AM05 predicts that RuPdGe [P4/nmm, No. 129] has a density of states within about 0.2 eV of the Fermi level of 1.280 states/eV per atom, a spin polarisation near the Fermi level of -1.26 % and a largest spin moment on one atom of 0.286 μB.
DFT-PBE gives CrNiF4 [Cmmm, No. 65] (remark: not the ground state) a density of states within about 0.2 eV of the Fermi level of 0.578 states/eV per atom, a spin polarisation near the Fermi level of -50.05 % and a largest spin moment on one atom of 2.999 μB.
DFT-PBE gives Ni2InSb [P21, No. 4] (P = 16 GPa) a volume of 14.9 Å³ per atom.
DFT-PBE gives a 2D sheet of ordered MoS0.5Se1.5 (uniaxial strain εxx = +1.5%, x ∥ shortest lattice vector) (remark: doubtful) an electron affinity of 3.90 eV.
PW91 gives Ni6Si2Ge [P-6] (at 20 GPa) a density of states within about 0.2 eV of the Fermi level of 0.394 states/eV per atom.
DFT-r2SCAN gives YScInN3 [C2/m] (at 12 GPa) a volume of 12.3 Å³ per atom.
DFT-PBEsol predicts that Mn3FeSi4 [R3, No. 146] has a lattice constant a of 6.306 Å, a lattice constant c of 7.691 Å, a density of 6.264 g/cm³ and a mean distance to the nearest neighbour of 2.257 Å.
DFT-PBEsol gives Ti2HfCN2 [I4/mmm, No. 139] (-4.5% axial strain in the [001] direction) a volume of 10.1 Å³ per atom.
HSE06@PBE predicts that ordered Mg0.5Zn0.5O [Pmn21, No. 31] (under uniaxial strain of -3% in the [010] direction, other dimensions fixed) has a theoretical smallest direct gap of 3.648 eV. When Mg0.5Zn0.5O (alloy, P63mc) is measured, the band gap is 4.5 eV (film).
DFT-PBEsol predicts that λ-manganese dioxide has a theoretical band gap of 0.32 eV. Measurements on MnO2 (β, P42/mnm) find a band gap of 0.26 eV.
WC gives Ba2OI2 [Cmmm, No. 65] (+1% axial strain in the [010] direction) a volume of 33.9 Å³ per atom.
SevenNet-l3i5 (machine-learned potential) gives InAl2Sb3 [P3m1, No. 156] (+0.5% axial strain in the [0001] direction) a volume of 32.3 Å³ per atom.
MS2 predicts that wurtzite gallium phosphide [P63mc, No. 186] has an energy relative to the zinc blende structure of 9.18 meV/atom.
LAK predicts that CuPt-ordered Ga2AsSb [R3m] (on the lattice of Al2AsSb) (remark: doubtful) has a density of states within about 0.2 eV of the Fermi level of 0.008 states/eV per atom.
DFT-r2SCAN predicts that VMnB [Fmmm] (remark: doubtful: it includes the strain energy of another functional's geometry) has an energy of formation of -0.38 eV per atom.
PET-OMat-S (machine-learned potential) gives TaWMo2P4 [Pmm2, No. 25] (biaxial ε∥ = -0.8%, (001) plane) an energy relative to the unstrained cell of 2.668 meV/atom and a mean in-plane stress, positive in tension of -3.634 GPa.